{"compound": "Ag5Sn2", "space_group": "P-1", "method": "HSE06", "calculated E_gap [eV]": 0.00}
{"compound": "Cd2HgZn2Te5", "space_group": "I-4m2", "method": "evGW0@r2SCAN", "calculated E_gap [eV]": 1.59}
{"compound": "cadmium hexafluorozirconate (CdZrF6)", "space_group": "P-31c", "system": "-1.5% (0001) biaxial strain", "method": "mBJ", "calculated E_gap [eV]": 7.88}
{"compound": "HgAl4Sb4Te", "space_group": "R3m", "method": "r2SCANh", "calculated E_gap [eV]": 1.75}
{"compound": "Mg2SnCdSe4", "space_group": "C2/m", "system": "-0.75% (010) biaxial strain", "method": "GW (G₀W₀@PBEsol)", "calculated E_gap [eV]": 0.74}
{"compound": "AgZn5", "space_group": "F-43m", "method": "HSE06", "calculated E_gap [eV]": 0.00}
{"compound": "Cr3N2", "space_group": "R-3c", "method": "PBEsol+DMFT", "calculated E_gap [eV]": 0.00}
{"compound": "HgBe4Se2Te3", "space_group": "R3m", "method": "r²SCAN", "calculated E_gap [eV]": 0.55}
{"compound": "PbAg2C2O6", "space_group": "P-3", "method": "HSE06", "calculated E_gap [eV]": 4.34}
{"compound": "B2 ruthenium monoaluminide", "space_group": "Pm-3m", "system": "-1.6% (110) biaxial strain", "method": "HISS+SOC", "calculated E_gap [eV]": 0.00, "measured": "unstrained RuAl (Pm-3m): band gap = 0 eV (metallic, no gap)"}
{"compound": "Ba3SrCo2O9", "space_group": "P-3m1", "method": "r²SCAN", "remark": "doubtful", "calculated E_gap [eV]": 0.00}
{"compound": "C9H5F3MoO3", "space_group": "P1", "system": "pressure: 4 GPa", "method": "r2SCAN+D3(BJ)", "calculated E_gap [eV]": 3.33}